DFT results

Calculations on Pb1 Sc1 in P21/m with hybrid DFT (HSE06) yield an average volume per atom of 25 Å3/atom.
With DFT (PBEsol), we obtain for Al2 Bi3 In3 P2 in R3m (on the lattice of In3Al2P2Sb3) (remark: without LO-TO splitting) a highest phonon wavenumber at q = 0 (without LO–TO splitting) of 324 cm-1.
With HLE17, we obtain for Ga1 Ge1 Ti4 in P-6m2 a mean density of states in a window of roughly ±0.2 eV centred on EF of 0.975 states/eV per atom.
With DFT (PBEsol), we obtain for Ge3 O2 Se4 in P1 (-2.4% biaxial strain in the (010) plane) a strain energy of 5.542 meV atom⁻¹ and a ⟨σ∥⟩ (tension positive) of -1.629 GPa.
Calculations on In2 Ni1 Pd1 in P4/mmm with hybrid DFT (HSE06) yield a bulk modulus K of 131 GPa.
Calculations on Ag4 S1 Se1 Te4 Ti2 in Cm with DFT (r2SCAN) yield a reciprocal of the direction-averaged inverse hole effective mass of 0.499 m0 and a max. Γ phonon freq. (computed cell) of 359.4 cm-1.
Calculations on anatase-type ZrO2 in I41/amd with DFT (PBEsol) yield a calculated lowest direct band-gap energy E_dir of 4.103 eV. Experiment gives ZrO2 (monoclinic, P21/c) a smallest direct gap of 5.3 eV (electron energy loss spectroscopy).
Calculations on Ba2 Bi2 O2 Se3 in C2/m with MACE-MPA-0 (machine-learned potential) (remark: without LO-TO splitting) yield a highest phonon wavenumber at q = 0 (without LO–TO splitting) of 539 cm-1.
With hybrid DFT (HSE06), we obtain for Pb2 Ru1 in I4/mcm (at 1.5 GPa) a frequency of the lowest Γ-point optical mode (negative values denote imaginary frequencies) of 63.47 cm-1.
With HSE06+D3, we obtain for Br1 C3 N1 in P21/m (at 3 GPa) an a of 4.882 Å, a lattice parameter b of 5.767 Å, a lattice parameter c of 5.854 Å, a ρ of 2.651 g/cm^3, an average nearest-neighbor distance of 1.297 Å and a shortest C–neighbor distance in the first coordination shell of 1.158 Å.
With hybrid DFT (HSE06), we obtain for P1 S1 Sc2 in C2/m a mean density of states in a window of roughly ±0.4 eV centred on EF of 0.313 states/eV per atom.
With DFT (PBEsol), we obtain for Ca2 Hf1 Sb4 Ta1 in P2/m an E_f of -0.5 eV/atom.
With HSE06+D3, we obtain for Hf2S3Se in Pm (-2.25% biaxial strain in the (100) plane, other dimensions held) a calculated lowest direct band-gap energy E_dir of 1.367 eV, a strain energy of 13.25 meV atom⁻¹ and a ⟨σ∥⟩ (tension positive) of -4.061 GPa.
Calculations on Au3 Hf1 S4 in P-43m with vdW-DF2 yield a frequency of the lowest Γ-point optical mode (negative values denote imaginary frequencies) of -30.54 cm-1.
Calculations on In2 Ir1 Mg4 Pt1 in P-6m2 with DFT (PBEsol) yield an average volume per atom of 19 Å3/atom.
Calculations on Ag1 Au1 Ta1 in P4/nmm with PET-OMat-S (machine-learned potential) (remark: without LO-TO splitting) yield a highest phonon wavenumber at q = 0 (without LO–TO splitting) of 179 cm-1.
With DFT (r2SCAN), we obtain for Ge3 P4 Si1 Tl4 in Cm an average Tl-site bond length (4 nearest neighbors) of 2.602 Å.
Calculations on Be2STe in I-42d (+1.2% biaxial strain in the (001) plane) with GAM yield an εs of 9.
Calculations on Cs2 Sn1 Zn1 in Cmcm with HISS yield a calculated E_gap of 1.0 eV.
With DFT (PBEsol), we obtain for FePt2In in P4/mmm (remark: not the ground state) a calculated E_gap of 0.0 eV.
With PET-OMAD-S (machine-learned potential), we obtain for Ag1 Al6 Cu1 in Cmmm (remark: without LO-TO splitting) a highest phonon wavenumber at q = 0 (without LO–TO splitting) of 321 cm-1.
With DFT (r2SCAN), we obtain for Cu1 Ta1 in Cmcm an average volume per atom of 15 Å3/atom.
Calculations on Al2 As2 In1 P1 in Cm with revTPSS (remark: doubtful: it includes the strain energy of another functional's geometry) yield an E_f of -0.4 eV/atom.
With DD-RSH-CAM, we obtain for MgAl2HfO6 in R3 a calculated lowest direct band-gap energy E_dir of 8.626 eV.
With PET-OMAD-S (machine-learned potential), we obtain for cotunnite-type PbBr2 in Pnma (at 4 GPa) an average volume per atom of 27 Å3/atom. In the lab, PbBr2 (Pnma) at ambient pressure shows a volume of 30.32 Å³/atom (diffraction).
With r2SCAN+rVV10, we obtain for Ga1 Ge1 Ni5 in P4/mmm an E_f of -0.1 eV/atom.
With N12, we obtain for SrCr2C2 in I4/mmm (+1% biaxial strain in the (001) plane) a frequency of the lowest Γ-point optical mode (negative values denote imaginary frequencies) of 92.29 cm-1.
With DFT (PBEsol), we obtain for Hf1 O4 Zr1 in P-4m2 (remark: doubtful: two programs disagree under PBEsol) an average κL at 300 K of 4.100 W/(m K), a basal-plane (⊥ c) lattice thermal conductivity at T = 300 K of 4.466 W/(m K) and an average lattice thermal conductivity of the isotopically pure crystal at 300 K of 4.105 W/(m K).
With DFT (PBEsol), we obtain for Bi1 Sb1 Sn1 Sr2 in P21/m (remark: without LO-TO splitting) a highest phonon wavenumber at q = 0 (without LO–TO splitting) of 141 cm-1.
Calculations on NbHf5C6 in P-3m1 with hybrid DFT (HSE06) yield an average volume per atom of 12 Å3/atom.
Calculations on Hf1 Si1 Ti1 in I4/mmm with DFT (LDA) (remark: doubtful: it includes the strain energy of another functional's geometry) yield an E_f of -0.8 eV/atom.
Calculations on Al4 In3 P7 in R3m with HISS+SOC yield an average volume per atom of 22 Å3/atom.